Computed values

Compound; Space group; System; experiment; Functional; Remark; Result
AuReO4; C2/c, monoclinic; -; -; r2SCAN meta-GGA; -; CBM effective mass 1.72 m₀
Hg2InSe3I; C2/m; -; -; r2SCAN+rVV10; -; "m*_DOS,e 0.13 m₀; lightest principal electron mass 0.12 m₀; largest principal value of the conduction-band effective mass tensor 0.15 m₀; energy of the next band above the CBM at the same k-point, relative to the CBM 1.31 eV; hole DOS mass 2.78 m₀; m_h* along the lightest direction 0.68 m₀"
Bi2OS2; P4/nmm, tetragonal; -; -; r2SCAN+D4; -; "lowest optical phonon frequency at Γ 24 1/cm; highest zone-centre phonon wavenumber with the longitudinal-optical (LO) correction 513 1/cm"
Ca2H3Br; P-3m1, trigonal; -; -; r2SCAN+rVV10; -; CBM effective mass 0.69 m₀
Hg5As2I4; I-4, tetragonal; -; -; r2SCAN+rVV10; -; calculated minimum vertical gap between the valence and conduction bands 1.00 eV
TaMo4; I4/mmm, tetragonal; -; -; r2SCAN meta-GGA; -; "total solar absorptance of a smooth, flat surface 35 %; negative of the ratio of the real to the imaginary part of the permittivity at 633 nm 0.05; power reflection coefficient at 633 nm 61 %; visible light transmission (VLT) at 10 nm film thickness 14 %; polarization contrast in reflectance at 633 nm 1 points; second-largest principal plasma energy ħω_p as a fraction of the largest 1"
Al7Si; Fm-3m, cubic; -; -; r2SCAN meta-GGA; -; magnetic moment 0.00 μB/atom
HgCo2O4; P21/m, monoclinic; -; -; r2SCAN+U; -; V/N 11.4 Å³ per atom
Li3Ca4IrN4; Pmmm; -; -; r2SCAN meta-GGA; -; "D_calc 3.78 g/cc; decomposition energy (negative if stable) 13 meV per atom; cohesive energy (E_coh) 4.04 eV/atom; D(E_F) 0.06 per eV per atom"
Li2LaO2(OH); P21/m, monoclinic; -; -; an optimally tuned hybrid with spin-orbit coupling; -; calculated VBM–CBM gap 6.05 eV
Li2Pb2Te3; R-3m; -; -; r2SCAN+rVV10; -; "lowest optical phonon frequency at Γ 41 1/cm; highest zone-centre phonon wavenumber with the longitudinal-optical (LO) correction 333 1/cm"
K2AgSb; Cmcm, orthorhombic; -; -; r2SCAN+rVV10; -; static k value 10.4
LaPtSi; P-6m2, hexagonal; -; -; r2SCAN with spin-orbit coupling; -; r2SCAN mean spin splitting at E_F 163 meV
rhombohedral lanthanum orthoferrite; -; -; LaFeO3 (orthorhombic perovskite, Pnma): saturation moment per atom = 0.0088 μB (single crystal, in a saturating field, weak ferromagnetic moment of canted antiferromagnet); r2SCAN+U; -; magnetic moment 0.00 μB/atom
Pb2CuIn3Se7; Cm, monoclinic; -; -; r2SCAN meta-GGA; without LO-TO splitting; maximum zone-center phonon frequency (no LO-TO splitting) 211 1/cm
BaAu2H2; P-6m2, hexagonal; -; -; r2SCAN meta-GGA; -; formation enthalpy -0.46 eV/atom
CaIn2Te4; Cccm, orthorhombic; temperature: 300; -; r2SCAN+rVV10; -; "r2SCAN Boltzmann-transport lattice thermal conductivity κ_l along the best-conducting direction at room temperature 1.12 W/m-K; lattice contribution to the thermal conductivity at room temperature (directional average, single isotope per element, r2SCAN + BTE) 0.80 W/m-K; r2SCAN+vdW average phonon linewidth-to-frequency ratio at room temperature 4.0 %; wave-like tunneling fraction of the lattice thermal conductivity at room temperature from r2SCAN with van der Waals corrections 13 %; Γ_4ph/Γ_total of heat-carrying phonons at room temperature (r2SCAN, BTE) 11 %; Λ_50 at room temperature (phonon BTE, r2SCAN) 14.6 nm"
YMgCd2; Fm-3m, cubic; -; -; DFT (PBEsol); -; V/N 22.3 Å³ per atom
AgTiO(AsO4); P21/c; -; -; r2SCAN meta-GGA; -; formation enthalpy -1.88 eV/atom
Rb2ZrV2O8; P-3, trigonal; -; -; r2SCAN meta-GGA; -; "m*_DOS,e 4.19 m₀; lightest principal electron mass 1.41 m₀; largest principal value of the conduction-band effective mass tensor 38.79 m₀; energy of the next band above the CBM at the same k-point, relative to the CBM 0.00 eV; hole DOS mass 20.19 m₀; m_h* along the lightest direction 14.09 m₀"
LuCoC; P42/mmc, tetragonal; -; -; r2SCAN+rVV10; -; magnetic moment 0.06 μB/atom
CuTaO3; R-3c, rhombohedral; -; -; r2SCAN+rVV10; -; formation enthalpy -2.28 eV/atom
Pb2(CO3)I2; P4/mbm, tetragonal; -; -; r2SCAN+rVV10; -; magnetic moment 0.00 μB/atom
YZnAsO; P4/nmm; -; band gap = 1.9 eV (optical); r2SCAN meta-GGA; -; calculated minimum vertical gap between the valence and conduction bands 1.61 eV